formula; space group; case; method; remark; result; observed
ZnCdSn2O6; Cm; -2.25% uniaxial strain along [001]; DFT-PBE; -; volume 13.9 Å³ per atom; -
TiAl3-type TaGa3; -; P = 9 GPa; DFT-PBE; -; volume 15.2 Å³ per atom; TaGa3 (I4/mmm) at ambient pressure: volume 16.05 Å³/atom (diffraction)
tungsten; -; +2% (001) biaxial strain; DFT-PBE; -; "density of states within about 0.2 eV of the Fermi level 0.457 states/eV per atom; mean Fermi velocity 7.965 10⁵ m/s; mean in-plane stress, positive in tension 10.29 GPa"; -
AsSbSeTe2; #160; -; PBE+D3(BJ); -; energy of formation -0.12 eV per atom; -
Cd3Zn2S3Se2; #160; uniaxial [1-100] strain of -1.5%; Stillinger-Weber (force field); -; "energy relative to the unstrained cell 1.707 meV/atom; uniaxial stress, positive in tension -1.504 GPa"; -
GeSi2O6; C222; -; revPBE; doubtful: it includes the strain energy of another functional's geometry; energy of formation -2.15 eV per atom; -
LiCuTi4S8; F-43m; +1% uniaxial strain along [111]; DFT-PBE; doubtful; density of states within about 0.4 eV of the Fermi level 0.493 states/eV per atom; -
gamma-molybdenum monocarbide; -; uniaxial [0001] strain of +0.5%; DFT-PBE; -; mean transverse strain -0.095 %; -
mohite (dicopper tin trisulfide); -; -2% (001) biaxial strain; DFT (LDA); -; "energy relative to the unstrained cell 7.501 meV/atom; mean in-plane stress, positive in tension -3.177 GPa"; -
Ta3NbC4; #12; C2/m chemical order, 46% hetero-pairs; DFT-PBE; -; calculated band gap 0.00 eV; -
AlGaHfMoO8; Cm; -1.2% biaxial strain in the (010) plane; GLLB-SC; -; mean electron mass 2.07 electron masses; -
forsterite (magnesium orthosilicate); #62; uniaxial [100] strain of +0.75%; DFT-PBE; -; volume 10.7 Å³ per atom; unstrained Mg2SiO4 (Pnma): volume 10.37 Å³/atom (298 K, diffraction)
Ta2W2C3N; Fmm2; -4.5% biaxial strain in the (001) plane, other dimensions held; PET-MAD-S 1.6 (machine-learned potential); -; "energy relative to the unstrained cell 106.2 meV/atom; mean in-plane stress, positive in tension -39.38 GPa"; -
Mg5ZnO6; P2/m; -2.4% uniaxial strain along [001]; SevenNet-l3i5 (machine-learned potential); -; volume 9.6 Å³ per atom; -
GaBP2; #160; -; DFT-PBE; -; "lattice constant a 3.545 Å; lattice constant c 17.73 Å; density 3.677 g/cm³; mean distance to the nearest neighbour 2.084 Å"; -
NbRu3O8; #65; P = 6 GPa; DFT-r2SCAN; -; density of states within about 0.4 eV of the Fermi level 0.479 states/eV per atom; -
TiMoC; #119; +0.5% (001) biaxial strain; DFT-PBE; -; "density of states within about 0.2 eV of the Fermi level 0.583 states/eV per atom; energy relative to the unstrained cell 0.741 meV/atom; mean in-plane stress, positive in tension 2.060 GPa"; -
zirconium disulfide; #164; -; DFT-HSE06; -; calculated smallest direct gap 2.297 eV; -
hafnium disulfide; #14; -; DFT-PBEsol; -; bulk modulus 74 GPa; HfS2 (P-3m1): bulk modulus 31.9 GPa
Bi2Sb2Se3Te3; #160; -3% biaxial strain parallel to (0001), zero out-of-plane strain; PBE+D3(BJ); -; "mean distance to the nearest neighbour 2.944 Å; shortest distance from Sb to its first shell of neighbours 2.942 Å; longest distance from Sb to its first shell of neighbours 2.969 Å"; -
K2Pb2PSb; #156; -; PET-MAD-S 1.6 (machine-learned potential); -; lowest optical phonon at the zone centre (negative if imaginary) 35.26 cm⁻¹; -
Ni4GeSi3; #6; -; rSCAN; doubtful: it includes the strain energy of another functional's geometry; energy of formation -0.41 eV per atom; -
FePt2Li; #123; -; DFT-PBEsol; not the ground state; "longitudinal speed of sound in a polycrystal 4.271 km/s; transverse speed of sound in a polycrystal 2.086 km/s; elastic Debye temperature 294.9 K"; -
Ge3SiO8; Cmmm; +1.5% biaxial strain in the (001) plane, other dimensions held; DFT-r2SCAN; -; "hole mass (harmonic mean over directions) 1.336 m_e; energy relative to the unstrained cell 6.019 meV/atom; mean in-plane stress, positive in tension 7.482 GPa"; -
TiBi2FeO6; #12; -; DFT-PBEsol; -; "lattice constant a 5.642 Å; lattice constant b 5.414 Å; lattice constant c 7.671 Å; density 8.755 g/cm³; mean distance to the nearest neighbour 2.005 Å; β of the conventional cell 90.42 °"; -
Zn2SeTe; P-4m2; -; HSE03; -; calculated smallest direct gap 1.621 eV; ZnSe0.5Te0.5 (alloy, F-43m): band gap 2.3 eV
Ag5NiSn2; #25; -; DFT (LDA); -; density of states within about 0.2 eV of the Fermi level 0.330 states/eV per atom; -
lanthanum tantalate; #14; -; MS2; -; hole mass (harmonic mean over directions) 2.111 m_e; -
Al6N5P; #8; -1% (001) biaxial strain; DFT-r2SCAN; -; mean electron mass 0.28 electron masses; -
In6Al2N7P; Cm; -; PET-OMat-S (machine-learned potential); -; bulk modulus 115 GPa; -
NiRh4Al5; #83; -; PET-OMat-S (machine-learned potential); -; "elastic constant C44 107.6 GPa; Poisson's ratio (Hill average) 0.392; longitudinal speed of sound in a polycrystal 5.585 km/s; transverse speed of sound in a polycrystal 2.356 km/s; elastic Debye temperature 335.1 K"; -
WSiAs; #129; lattice fixed to that of TaSiAs; DFT-PBE; -; density of states within about 0.2 eV of the Fermi level 0.524 states/eV per atom; -